Simulation summary

SnPbAuBr7 in P1; GGA-PBEsol; average volume per atom 31.0 Å³ per atom
NaLaTe₂ in R-3m; r²SCAN; average volume per atom 34.9 Å³ per atom
cubic caesium calcium bromide, uniaxial strain ∥ [001]: -0.5%; GGA-PBEsol; average volume per atom 35.9 Å³ per atom
Al5P3Sb2 in R3m; BEEF-vdW; average volume per atom 24.4 Å³ per atom
CsYSe₂ in P-3m1; MS0; average volume per atom 33.4 Å³ per atom
ordered Ta₀.₈Nb₀.₂W in P4/mmm; HISS+SOC; average volume per atom 16.7 Å³ per atom
Sc2Ni5RhB4 in Cmmm; GGA-PBEsol; average volume per atom 10.6 Å³ per atom
ordered AgGaS₀.₅Se₁.₅ in C2; PET-OMat-S (machine-learned potential); average volume per atom 24.8 Å³ per atom
fluorite-type strontium chloride in Fm-3m, -2.4% (111) biaxial strain; PET-OMat-S+D3(BJ) (machine-learned potential); average volume per atom 27.6 Å³ per atom; vs measured: unstrained SrCl2 (Fm-3m): volume = 28.23 Å³/atom (diffraction)
L12 TaIr₃ in Pm-3m, pressure: 2 GPa; LDA; average volume per atom 14.4 Å³ per atom; vs measured: TaIr3 (Pm-3m) at ambient pressure: volume = 14.67 Å³/atom (diffraction)
Cs₂SrMgBr₆ in Fm-3m; GGA-PBEsol; average volume per atom 35.0 Å³ per atom
Zr₃S₂Se₄ in P-3m1; r2SCAN+rVV10; average volume per atom 24.7 Å³ per atom